Compound & Symmetry & Method & Result & experimental value \\
\hline
Ca3BiN & P63/mmc & r2SCAN+rVV10 & E$_{form}$ -1.20 eV/atom & - \\
lutetium oxysulfide & P$\bar{3}$m1, no. 164 & DFT (r2SCAN) & unsigned quadrupole coupling constant (QCC) of O 1.06 MHz; highest pure quadrupole resonance frequency of oxygen 0.318 MHz; electric field gradient V$_{zz}$ at S 1.91 ×10²¹ V/m²; (V$_{xx}$ − V$_{yy}$)/V$_{zz}$ at the S site 0.00; unsigned quadrupole coupling constant (QCC) of S 3.21 MHz; highest pure quadrupole resonance frequency of sulfur 1.60 MHz & - \\
Cu$_{3}$MgCa$_{3}$ & P2$_{1}$/m, no. 11 & DFT (r2SCAN) & mean atoms-in-molecules (AIM) charge on Ca 1.18 e; mean atoms-in-molecules (AIM) charge on Mg 1.22 e; mean atoms-in-molecules (AIM) charge on Cu -1.59 e & - \\
VMo2Cr & Fm-3m & DFT (r2SCAN) & ħω_p 6.88 eV; root-mean-square Fermi velocity 6.52 ×10⁵ m/s; ρ$_{0}$ × λ 7.54 ×10⁻¹⁶ Ω m² & - \\
alpha-chromium oxyhydroxide & R3m, no. 160 & r2SCAN+U+rVV10 & incompressibility 130 GPa & CrO(OH) (Pmn21): bulk modulus = 191 GPa (300 K, synchrotron X-ray diffraction to 6.2 GPa) \\
La5In2Si & Pbam & DFT (r2SCAN) & second-order elastic constant C$_{44}$ 28.8 GPa; second-order elastic constant C$_{55}$ 28.5 GPa; second-order elastic constant C$_{66}$ 15.2 GPa & - \\
Sr5Ga9 & Cmcm & DFT (r2SCAN) & D(E$_{F}$) 0.23 per eV per atom & - \\
PtEuH$_{6}$ & R$\bar{3}$m, no. 166 & DFT (r2SCAN) & R at λ = 450 nm 17 %; R at λ = 550 nm 16 %; R at λ = 633 nm 14 %; R at λ = 650 nm 14 % & - \\